[r²SCANh] MgBeSn2P4 (space group I-4): atomic volume = 22.2 A^3/atom
[r²SCANh] Ba14AcBi6In6PaO42 (space group R-3): atomic volume = 15.5 A^3/atom
[r2SCAN] Bi4Sc11MoS24 (space group Pm): atomic volume = 20.9 A^3/atom
[r2SCAN] CsZr4Ga2Sn2 (space group Cmmm): atomic volume = 25.5 A^3/atom
[r²SCAN+U+rVV10] Cu2Si2O5 (space group I422): atomic volume = 15.8 A^3/atom
[r2SCAN] rutile platinum(IV) oxide: atomic volume = 10.9 A^3/atom
[PBEsol] Ca3Cu4Si2 (space group Cmmm): atomic volume = 19.3 A^3/atom
[r²SCAN+rVV10] InAl2Sb3 (space group P-4m2): atomic volume = 30.9 A^3/atom
[r2SCAN] Hf6Hg4C5 (space group P-3m1): atomic volume = 16.5 A^3/atom
[r2SCAN] V15OsB16 (space group P-4m2): atomic volume = 9.0 A^3/atom
[r²SCAN+rVV10] Li6Mg5Ni14Cu4Bi16 (space group R-3m): atomic volume = 19.3 A^3/atom
[r2SCAN] CsCu3Sc12Ge3Te12 (space group P-62m): atomic volume = 28.4 A^3/atom
[r2SCAN] mercuric telluride (HgTe) (space group Pmma): atomic volume = 36.0 A^3/atom [experiment: HgTe (F-43m): volume = 34.01 Å³/atom (diffraction)]
[r2SCAN] Na3VO4 (space group Pmn21): atomic volume = 14.7 A^3/atom
[r2SCAN] Gd2CrMo2O12 (space group Pba2): atomic volume = 16.6 A^3/atom
[r²SCAN+rVV10] MgHgSi2P4 (space group I-4): atomic volume = 20.8 A^3/atom
[r²SCAN+rVV10] Bi2In7Se12 (space group R-3m): atomic volume = 28.8 A^3/atom
[r2SCAN] AlGeAsO6 (space group P4_2nm): atomic volume = 9.0 A^3/atom
[r2SCAN] BeInAl2AsTeSe3 (space group P1): atomic volume = 25.2 A^3/atom
[r²SCAN+U] BaCu2O4 (space group Imma): atomic volume = 15.7 A^3/atom
[r²SCAN+U+rVV10] MoSiO2(PO4) (space group C2/c): atomic volume = 12.5 A^3/atom
[r2SCAN] monoclinic fergusonite lutetium niobate: atomic volume = 11.9 A^3/atom
[r2SCAN] ErHfN2 (space group I4_1/amd): atomic volume = 12.6 A^3/atom
[r²SCAN+rVV10] Na2LiBa4AgTe4F4 (space group P-4m2): atomic volume = 25.7 A^3/atom